First-principles data

Calculations on the (01$\bar{1}$5) facet of Y$_{8}$CN$_{3}$ (space group R$\bar{3}$m) with r2SCAN+rVV10 yield a γ$_{surf}$ of 1.32 J m-2.

Calculations on MgHgTe2 (space group R3m) with r2SCAN meta-GGA yield a calculated density of 5.77 g/cm3, a signed distance to the hull of all other phases (positive above) of 11 meV atom⁻¹ and an atomisation energy per atom of 2.30 eV per atom.

With a switching path (energies and Berry phases in r2SCAN+rVV10), we obtain for KNa2GdBr6 (space group R3) a theoretical polarization switching field of 378.9 MV/cm.

With r2SCAN+U, we obtain for the (010) facet of nickel tungstate (NiWO$_{4}$) (space group P2/c) a γ$_{surf}$ of 0.78 J m-2.

With r2SCAN+U+rVV10, we obtain for the (110) facet of schafarzikite-type NiSb$_{2}$O$_{4}$ an ionization potential of 6.16 eV.

Calculations on BaSn3S4 (space group Pm) with r2SCAN meta-GGA yield a bulk modulus B of 35 GPa.

Calculations on cubic barium zirconate (space group Pm$\bar{3}$m) with r2SCAN with the gap of HSE06, with independent particles yield a maximum principal long-wavelength index of refraction of 2.03 and a Wemple–DiDomenico oscillator energy of 9.5 eV.

With DD-r2SCANH with spin-orbit coupling, we obtain for BaSr$_{3}$Ti$_{4}$O$_{12}$ (space group P4/mmm) a calculated E$_{gap}$ of 3.69 eV. Experimentally, Ba0.25Sr0.75TiO3 (alloy, Pm-3m) has a band gap of 3.4 eV (film, UV-vis spectrophotometry).

Calculations on Sc2SnP (space group R-3m) with r2SCAN meta-GGA yield a rigidity modulus of 43 GPa and an E of 109 GPa.

Calculations on the (013) surface of Cs2WO4 (space group Pnma) with r2SCAN+rVV10 yield a γ$_{surf}$ of 0.33 J m-2.

With r2SCAN meta-GGA, we obtain for Zn$_{3}$ScGaO$_{6}$ (space group R3m) a rigidity modulus of 58 GPa and an E of 156 GPa.

Calculations on Cu$_{2}$CdSiSe$_{3}$S (space group Cm) with r2SCAN, of the electrons alone, at long wavelengths yield a refractive index anisotropy (Δn) of 0.066 and a RI of 2.826.

Calculations on In$_{2}$GeTe (space group I$\bar{4}$2d) (gap: HSE06, wavelength: 589, thickness: 500) with an independent-particle absorption spectrum (r2SCAN, shifted to HSE06's gap) yield a calculated absorption onset offset E$_{onset}$ − E$_{g}$ of 0.12 eV, an index of refraction at 589 nm of 4.28 and a birefringence at 589 nm of 0.112.

Calculations on Sr$_{3}$Si$_{2}$As$_{4}$ (space group C2/c) with Boltzmann equation in r2SCAN yield an off-diagonal share of the lattice thermal conductivity at 300 K from r2SCAN Boltzmann transport of 6.40 %, a r2SCAN Boltzmann-transport lattice thermal conductivity anisotropy (highest/lowest direction) at 300 K of 1.44, a κ$_{lat}$ along the lowest-conductivity axis (T = 300 K, BTE, r²SCAN) of 2.66 W/(m K), an average frequency-normalised phonon linewidth at 300 K (Boltzmann transport, r2SCAN) of 1.04 % and a r²SCAN-calculated mean κ$_{ph}$ at 300 K of 3.2 W/(m K).

Calculations on CaCuP (space group P6$_{3}$/mmc) with r2SCAN meta-GGA yield a calculated density of 4.07 g/cm3, a signed distance to the hull of all other phases (positive above) of -131 meV atom⁻¹, an atomisation energy per atom of 4.12 eV per atom and a D(E$_{F}$) of 0.04 per eV per atom.

Calculations on the (0001) facet of CuGeAsTe (space group R3m) with r2SCAN meta-GGA yield a γ$_{surf}$ of 0.45 J m-2.

With r2SCAN+rVV10, we obtain for CsNdMnS$_{3}$ (space group Cmcm) (remark: without scattering by spins) a κ$_{L}$ along a at 300 K (BTE, r2SCAN) of 2.66 W/(m K), a b-axis κ$_{l}$ at T = 300 K obtained by solving the BTE with the r²SCAN functional of 0.79 W/(m K), a lattice contribution to the c-axis thermal conductivity at 300 K from Boltzmann transport theory at the r2SCAN level of 1.75 W/(m K), an average lattice thermal conductivity κ$_{L}$ at 300 K without isotope scattering (Boltzmann transport equation, r2SCAN) of 1.75 W/(m K) and a largest eigenvalue of κ$_{lat}$ (r2SCAN, phonon BTE, T = 300 K) of 2.66 W/(m K).

Calculations on Li2Mn2Si2O7 (space group Ama2) with r2SCAN+U+rVV10 yield a heat of formation of -2.62 eV per atom.

With r2SCAN meta-GGA, we obtain for Mg$_{5}$Ga$_{6}$ (space group Cmmm) a magnetic moment per atom of 0.00 μB/atom.

Calculations on CrCoB$_{3}$ (space group Cmcm) with r2SCAN meta-GGA yield a rigidity modulus of 187 GPa and an E of 453 GPa.

Calculations on Zn$_{2}$SnSiP$_{4}$ (space group I$\bar{4}$) with HSE06 hybrid DFT yield a largest principal value of the lattice thermal conductivity tensor at 300 K (HSE06, phonon BTE) of 28.44 W/(m K).

Calculations on Zn$_{5}$Al$_{2}$S$_{8}$ (space group I$\bar{4}$m2) with r2SCAN+rVV10 yield a rigidity modulus of 34 GPa and an E of 88 GPa.

Calculations on Nb4AlC3 (space group P63/mmc) with r2SCAN meta-GGA yield a width of the photon-energy interval showing hyperbolic behaviour of 0.00 eV, a C* of 1, a CIE L* of 80.4, a CIE a* of 1, a colour coordinate b* of 1 and a smallest principal value of ħω_p of 2.14 eV.

With HSE06 hybrid DFT, we obtain for lanthanum chromium borate (LaCr$_{3}$(BO$_{3}$)$_{4}$) (space group R32) (remark: without scattering by spins) a HSE06 lattice thermal conductivity in the a direction at 300 K from the phonon BTE of 8.82 W/(m K), a κ$_{ph}$,b (300 K, HSE06 BTE) of 8.82 W/(m K), a HSE06 lattice thermal conductivity κ$_{lat}$ in the c direction at 300 K from the phonon Boltzmann equation of 9.05 W/(m K), an average lattice thermal conductivity without isotope scattering at 300 K from the Boltzmann transport equation using HSE06 of 8.96 W/(m K) and a largest principal value of the lattice thermal conductivity tensor at 300 K (HSE06, phonon BTE) of 9.05 W/(m K).

Calculations on LiErS$_{2}$ (space group R$\bar{3}$m) with HSE06 hybrid DFT (remark: 4f levels left out) yield a calculated minimum direct band gap of 4.08 eV.

Calculations on In3Se2S2 (space group C2/m) with r2SCAN+rVV10, from the Fermi surface yield a mean free-carrier plasma frequency ω$_{pl}$ of 3.52 eV.

With r2SCAN, for the best-conducting or the mean polarisation, we obtain for Pt$_{5}$TlP (space group P4/mmm) (remark: above a zero of ε1 at 0.53 eV that is too damped to count) a lowest plasmon excitation energy (polarization-averaged or polarized along the best-conducting direction) of 18.65 eV.

Calculations on InGeTe$_{3}$ (space group P$\bar{3}$1m) with HSE06+D3 yield a heat of formation of -0.24 eV per atom.

With r2SCAN+rVV10, we obtain for Pb$_{4}$Se$_{3}$S (space group P4/mmm) a bulk modulus B of 56 GPa.

With r2SCAN meta-GGA, we obtain for Ti$_{2}$PtGa (space group P4/mmm) a calculated density of 9.64 g/cm3, a signed distance to the hull of all other phases (positive above) of 10 meV atom⁻¹, an atomisation energy per atom of 5.24 eV per atom and a D(E$_{F}$) of 0.60 per eV per atom.

With first-order quasi-harmonic phonons in HSE06 (with r2SCAN's k-mesh correction), we obtain for CuAlTe2 (space group I-42d) a HSE06 volume at 300 K including vibrational effects of 27.95 Å3/atom and a fraction of the positive contribution to thermal expansion canceled by modes with negative Grüneisen parameters at 300 K (HSE06) of 7 %.

With r2SCAN, Reuss's bound at 300 K, we obtain for L12 TaRh$_{3}$ a r2SCAN-calculated K$_{Reuss}$ at 300 K of 276.7 GPa.